Computed values

compound & symmetry & theory & remark & result & experiment \\
\hline
monoclinic Li2Ni3AlO6 & C2 & r²SCAN+U & - & calculated direct band gap 0.89 eV & - \\
tetragonal ZnGa2GeN4 & I-42m & HSE06 hybrid DFT & - & calculated direct band gap 3.00 eV & ZnGa2GeN4 (alloy, P63mc): band gap = 3.02 eV \\
rhombohedral rubidium hexahydroxostannate(IV) & R-3 & HSE06 hybrid DFT & - & calculated direct band gap 5.70 eV; calculated energy gap including spin-orbit interaction 5.69 eV & - \\
thortveitite-type indium digermanate & - & HSE06 hybrid DFT & - & calculated direct band gap 3.94 eV & band gap = 4.43 eV \\
breathing pyrochlore LiInCr4S8 & - & HSE06 hybrid DFT & - & calculated direct band gap 1.84 eV & - \\
tetragonal AgCd2BO4 & I-42m & HSE06 hybrid DFT & - & calculated direct band gap 2.12 eV; density 6.78 g cm⁻³; decomposition energy (negative if stable) 76 meV/atom & - \\
LiCuIn2Te4 & I-4 & HSE06 hybrid DFT & - & calculated direct band gap 1.58 eV & - \\
tetragonal Sr3Zr2O7 & I4/mmm & HSE06 hybrid DFT & - & calculated direct band gap 5.03 eV & - \\
LiBiF4 & I41/a & PBE0 & - & calculated direct band gap 7.27 eV; density 6.17 g cm⁻³; decomposition energy (negative if stable) -12 meV/atom & - \\
hexagonal barium magnesium tantalum oxide & P6_3/mmc & HSE06 hybrid DFT & - & calculated direct band gap 5.18 eV; density 7.31 g cm⁻³; decomposition energy (negative if stable) 26 meV/atom & Ba3MgTa2O9 (perovskite, P-3m1): density = 7.637 g/cm³ (theoretical density from lattice constants) \\
orthorhombic Mg2InAsN4 & Pmn2_1 & r2SCAN meta-GGA & - & calculated direct band gap 2.16 eV & - \\
monoclinic Ag2HgGeS4 & Pc & HSE06 hybrid DFT & - & calculated direct band gap 1.56 eV & - \\
GeO & P212121 & HSE06 hybrid DFT & - & calculated direct band gap 1.70 eV & - \\
Na2Er2B2SeO10 & P21/c & HSE06 hybrid DFT & 4f levels left out & calculated direct band gap 4.51 eV & - \\
Sr2ZnGe2O7 melilite & - & HSE06 hybrid DFT & - & calculated direct band gap 5.07 eV; calculated energy gap including spin-orbit interaction 5.04 eV; density 4.63 g cm⁻³; decomposition energy (negative if stable) -20 meV/atom & band gap = 4.31 eV (powder, 295 K, diffuse reflectance) \\
fergusonite yttrium orthoniobate & C2/c & HSE06 hybrid DFT & - & calculated direct band gap 5.38 eV; calculated energy gap including spin-orbit interaction 5.24 eV & optical gap = 4.4 eV (luminescence excitation spectrum), band gap = 4.1 eV (powder, absorption edge and luminescence excitation) \\